Calculated properties

PBEsol+D3(BJ) gives the (11-20) surface of wurtzite GaP (space group P63mc) (3.9 Å film) a conduction band minimum below the vacuum level of 3.93 eV. In the lab, GaP (F-43m) shows an electron affinity of 4 eV (300 K).

SevenNet-l3i5+D3(BJ) (machine-learned potential) gives a neutral interstitial O atom in HfSiC2 (space group Cmc21) (under +1.5% of biaxial strain in the (10-10) plane (on the ordered crystal's own axes), 32-atom cell, from the pure elements) a defect formation energy of -2.37 eV.

DFT-LDA gives the neutral O self-interstitial in GaAlCu2O4 (space group P-3m1) (32-atom cell, from the pure elements) (remark: doubtful: it includes the strain energy of another functional's geometry) a defect formation energy of -0.11 eV.

r2SCAN+rVV10 predicts that a two-dimensional (2D) nanosheet of GST-124 (GeSb2Te4) (space group R3m) (1 layer) (remark: doubtful) has a valence band maximum below the vacuum level of 5.25 eV.

optB88-vdW gives Al2GaInO6 (space group P1) a CBM effective mass of 0.31 m₀.

PET-OMat-S (machine-learned potential) gives Sb substituting for Sn in SnSiO4 (space group Cmmm) (1 in 4) a ΔE_sub of 1.89 eV.

HSE06@PBE predicts that a (10-10) slab of dicalcium nitride hydride (Ca2NH) (space group P-3m1) (12.0 Å film) has a conduction band minimum below the vacuum level of 1.29 eV.

DFT (PBE) gives Pb2Au2Cu2Zr3 (space group Amm2) a N(E) within ~0.4 eV of E_F of 0.489 states/eV per atom.

r2SCAN meta-GGA predicts that a two-dimensional (2D) nanosheet of gallium monosulfide (GaS) has a conduction band minimum below the vacuum level of 3.66 eV.

r2SCAN+rVV10 predicts that neutral antisite Mo on the W sublattice in MoWSe2Te2 (space group P-6m2) (under -0.75% of biaxial strain in the (0001) plane (on the ordered crystal's own axes), 24-atom cell, from the pure elements) (remark: doubtful: it includes the strain energy of another functional's geometry) has a defect formation energy of -0.68 eV.

DFT (PBE) predicts that a neutral vacancy on the Ga sublattice in CuAu-ordered GaInSb2 (space group P-4m2) (32-atom cell) (remark: doubtful) has a M_tot per cell of 0.380 μ_B and a largest local spin magnetic moment μ_spin of 0.020 μ_B.

optB88-vdW predicts that MoWS2Te2 (space group Pm) has a N(E) within ~0.4 eV of E_F of 0.301 states/eV per atom.

HSEsol gives a neutral vacancy on the S sublattice in a sheet of stannic sulfide (SnS2) (36-atom cell) a calculated widest DOS gap near the Fermi level E_F of 1.364 eV and a calculated gap between the highest occupied and lowest unoccupied levels of 1.364 eV.

DFT (PBEsol) gives Al substituting for Ni in CoNi3Si8 (space group Pm-3m) (1 in 6) a ΔE_sub of 3.36 eV.

TPSS gives a sheet of orthorhombic Sb2Se3 (space group Pnma) (2 layers) a valence band maximum below the vacuum level of 5.07 eV. Measurements on Sb2Se3 (orthorhombic, Pbnm setting, Pnma) find an ionisation energy of 5.13 eV ((100) face, XPS valence band edge and secondary electron cut-off).

Stillinger-Weber (force field) gives Zn3SeTe2 (space group Imm2) a modulus of rigidity (Hill average) of 28.26 GPa and a Hill-averaged Young's modulus of 74.62 GPa.